Experimentally, unstrained SiC (6H, P63mc) has a hole mass of 1 m_e. DFT (PBEsol) predicts that 6H-SiC in P6<sub>3</sub>mc (+1% isotropic strain within the (0001) plane) has a hole effective mass (harmonic mean over directions) of 0.618 m₀, an E<sub>strain</sub> of 3.718 meV per atom and a mean in-plane normal stress in the tension-positive convention of 5.719 GPa.

rev-vdW-DF2 gives Li2Mg3F8 in R-3m an average volume per atom of 11.4 Å3/atom.

AM05 predicts that C15 CaPd2 in Fd-3m (at 4.5 GPa) has a N(E) within ~0.2 eV of E<sub>F</sub> of 0.573 states/eV per atom.

DFT (PBEsol) predicts that CsICl<sub>2</sub> in R-3m (under +4.5% shear between [0001] and [1-100]) (remark: without LO-TO splitting) has a highest Γ-point phonon frequency of 264 cm-1.

PET-MAD-S 1.6 (machine-learned potential) predicts that CaZnPt2F12 in P-1 has an average volume per atom of 13.3 Å3/atom.

As measured, unstrained RbH (Fm-3m) has an optical gap of 4.91 eV (at an unstated temperature, by optical transmission). HSE06 hybrid DFT predicts that RbH in Fm-3m (at the lattice parameters of CsH) has a calculated electronic band gap of 3.59 eV.

DFT-LDA gives Ag<sub>2</sub>Cu<sub>3</sub>AuSn<sub>2</sub> in Pm (-0.5% isotropic strain within the (001) plane) a N(E) within ~0.2 eV of E<sub>F</sub> of 0.266 states/eV per atom, an E<sub>strain</sub> of 0.353 meV per atom and a mean in-plane normal stress in the tension-positive convention of -0.685 GPa.

DFT (PBE) predicts that a 2D sheet of HfSTe (biaxially strained in plane by +1.5%) has an E<sub>strain</sub> of 5.326 meV per atom and a mean in-plane 2D stress (positive = tensile) of 1.434 N/m.